At the WC level, MgCd2Sn (P4/mmm) shows a calculated energy band gap of 0.00 eV.

At the TPSS level, Sc4NO3 (Pm-3m) shows a calculated energy band gap of 0.00 eV.

According to DFT-PBEsol, La2CCl (R-3m) has a basal-plane resistivity scaling figure of merit (ρ0λ) of 15.44 10⁻¹⁶ Ω m² and an out-of-plane (c-axis) ρλ product of 61.69 10⁻¹⁶ Ω m².

At the r2SCANh level, HfSnO4 (I4_1/amd) shows a calculated energy band gap of 3.96 eV.

At the DFT-r2SCAN level, BiO2 (C2/c) (uniaxially strained by +3% along [001]) shows an a-axis lattice constant of 12.40 Å, a unit-cell edge length b of 5.093 Å, a lattice parameter c of 5.777 Å, a calculated density of 9.108 g cm⁻³, an average distance from each atom to its closest neighbor of 2.110 Å and a shortest O–neighbor distance in the first coordination shell of 2.091 Å. Experiment gives BiO2 (C2/c) a = 12.367, b = 5.118, c = 5.567 Å (powder diffraction, on the paper's own axes).

At the DFT-HSE06 level, La6MnZnN2 (I4/mmm) (-1.2% biaxial strain in the (110) plane) (remark: doubtful) shows a ΔE vs. the undeformed cell of 2.086 meV/atom and a mean in-plane normal stress in the tension-positive convention of -1.124 GPa.

At the DFT-r2SCAN level, WGe2 (I4/mmm) (biaxial ε∥ = +2%, (001) plane) shows a volume per atom of 15.5 A^3/atom.

At the DFT-r2SCAN level, GaAl2PAs2 (I-4m2) (uniaxially strained by -1% along [001]) shows an a-axis lattice constant of 3.980 Å, a lattice parameter c of 16.60 Å, a calculated density of 3.845 g cm⁻³, an average distance from each atom to its closest neighbor of 2.415 Å, a shortest P–neighbor distance in the first coordination shell of 2.389 Å and a longest P–neighbour distance in the first coordination sphere of 2.389 Å.

At the DFT-HSE06 level, Ag3Si2 (R-3m) shows an incompressibility of 98 GPa.

At the r2SCAN+D3(BJ)-ATM level, Ba3MoO6 (C2/m) (remark: doubtful: it includes the strain energy of another functional's geometry) shows a formation energy from the elements of -2.83 eV atom⁻¹.

According to B3PW91, Sr5MgN2Sb2 (I4/mmm) has a calculated energy band gap of 0.99 eV.

According to DFT-PBEsol, LaInTe (P4/nmm) has a near-Fermi-level density of states (DOS, window half-width ≈ 0.2 eV) of 0.708 states/eV per atom, a Voigt–Reuss–Hill shear modulus of 24.72 GPa, a Young's modulus E in the Hill approximation of 64.26 GPa, an elastic modulus C11 of 93.61 GPa, an elastic modulus C12 of 67.65 GPa and an elastic modulus C13 of 24.20 GPa.

According to DFT-HSE06, MnAlSn (Pnma) (biaxial ε∥ = -0.8%, (001) plane) has a lowest optical-branch frequency at the BZ center (negative for an imaginary mode) of 102.7 cm^-1.

According to MACE-MPA-0 (machine-learned potential), NiAu3 (P4/mmm) (-4.5% biaxial strain in the (001) plane, other dimensions held) (remark: without LO-TO splitting) has a highest-frequency Γ mode without LO–TO splitting of 238 cm^-1.

At the DFT-PBEsol level, Ru2PtAg (Pmmm) shows a calculated density of 14.43 g cm⁻³, an average distance from each atom to its closest neighbor of 2.631 Å, an a-axis lattice constant of 2.677 Å, a unit-cell edge length b of 3.960 Å, a lattice parameter c of 5.482 Å and a mean Pt-site bond distance (CN = 12) of 2.714 Å.

At the vdW-DF3-opt1 level, Mg2Bi2S4BrCl (Cm) shows a calculated smallest direct gap of 2.389 eV.

At the DFT-r2SCAN level, Cs2AgTlCl6 (Fm-3m) shows a calculated density of 4.400 g cm⁻³, an average distance from each atom to its closest neighbor of 2.856 Å, an a-axis lattice constant of 10.61 Å and a mean separation ⟨d⟩ between chlorine and its 2 closest neighbors of 2.652 Å. In the lab, it shows a = 10.55 Å.

According to DFT-r2SCAN, CdZn3Se3Te (Cm) has a formation energy from the elements of -0.70 eV atom⁻¹.

At the DFT-PBEsol level, LaCuAuAg (R3m) shows a mean ρ0 × λ over crystal directions of 15.40 10⁻¹⁶ Ω m², a basal-plane resistivity scaling figure of merit (ρ0λ) of 13.03 10⁻¹⁶ Ω m², an out-of-plane (c-axis) ρλ product of 24.23 10⁻¹⁶ Ω m², a Poisson's ratio (Voigt–Reuss–Hill average) of 0.372, a polycrystalline longitudinal sound velocity of 3.417 km s⁻¹ and a transverse sound velocity vt of the polycrystalline aggregate of 1.541 km s⁻¹.

At the DFT (LDA) level, Sr3FeCu2O6 (C2/m) (same cell size and shape as Ca3FeCu2O6) shows a total magnetic moment per atom of 0.28 μ_B/atom.

According to PET-OMAD-S (machine-learned potential), Mg2Sn2PAs3 (C2) has a formation energy from the elements of -0.27 eV atom⁻¹.

At the DFT-PBEsol level, In3Al2AsSb4 (R3m) shows an elastic modulus C44 of 21.36 GPa, a Poisson's ratio (Voigt–Reuss–Hill average) of 0.288, a hardness (Vickers, empirical estimate) of 3.639 GPa, a polycrystalline longitudinal sound velocity of 3.970 km s⁻¹, a transverse sound velocity vt of the polycrystalline aggregate of 2.166 km s⁻¹ and a Debye temperature ΘD from the average sound velocity of 228.8 K.

According to MS0, stannite Cu2HgGeTe4 has a formation energy from the elements of -0.14 eV atom⁻¹.

According to PBEsol+D3, CdHg3Te4 (Amm2) (+5.4% shear strain between [001] and [100]) has a ΔE vs. the undeformed cell of 5.810 meV/atom and a τ of 1.099 GPa.